DFT results

Calculations on NaSrGaF6 [P312] with r2SCAN meta-GGA yield a theoretical energy band gap of 7.16 eV.
With PBEsol0, we obtain for Sn2Pb3Se2Te3 [R3m, rhombohedral] a theoretical energy band gap of 0.92 eV.
Calculations on Heusler ScPd2In [Fm-3m, cubic] with BEEF-vdW yield a theoretical energy band gap of 0.00 eV.
With rMS-RPBEl, we obtain for MoN2F4 [P-1, triclinic] a theoretical energy band gap of 0.42 eV.
Calculations on CuAgZn2 [Fm-3m, cubic] with HISS yield a theoretical energy band gap of 0.00 eV.
With HISS, we obtain for CsKH2S2 [Pm, monoclinic] (-1% (100) biaxial strain) a theoretical energy band gap of 4.63 eV.
With DD-RSH-CAM, we obtain for half-Heusler LiZnAs [F-43m, cubic] a theoretical energy band gap of 1.62 eV. Measurements on it find a band gap of 1.51 eV (300 K, optical absorption edge).
Calculations on ordered Mg0.5Zn0.5S [Pna21, orthorhombic] (+1% (001) biaxial strain) with HSE06 hybrid DFT yield a theoretical energy band gap of 3.92 eV.
Calculations on As4SiS8 [F-43m, cubic] (under 2 GPa pressure) with HSE06 hybrid DFT yield a theoretical energy band gap of 1.62 eV.
With DFT-LDA, we obtain for Ag2CdGeSe2Te2 [C2, monoclinic] ([010] axis strained uniaxially by +1%) a theoretical energy band gap of 0.00 eV.
Calculations on CdPb5Se6 [C2/m, monoclinic] with r2SCAN meta-GGA yield a theoretical energy band gap of 1.04 eV.
Calculations on NbNi2Si2 [Fmmm, orthorhombic] with HISS yield a theoretical energy band gap of 0.00 eV.
With mBEEF, we obtain for CuInW2O8 [C2/c, monoclinic] a theoretical energy band gap of 0.99 eV.
Calculations on diamond-cubic Ge with HSE06 hybrid DFT yield a theoretical energy band gap of 0.80 eV.
Calculations on Pd3Ag2Sn [P2/m, monoclinic] with DFT-LDA yield a theoretical energy band gap of 0.00 eV.
With HSE06 hybrid DFT, we obtain for MgAu2Sn [Pm, monoclinic] a theoretical energy band gap of 0.00 eV.